Calculated properties

Within a hybrid's calculation of manganese's light (HSE06 ΔSCF on r2SCAN+U's structure, scaled to measurement), normal spinel MgAl2O4 is found to have an energy of Mn²⁺'s emission of 2.385 eV.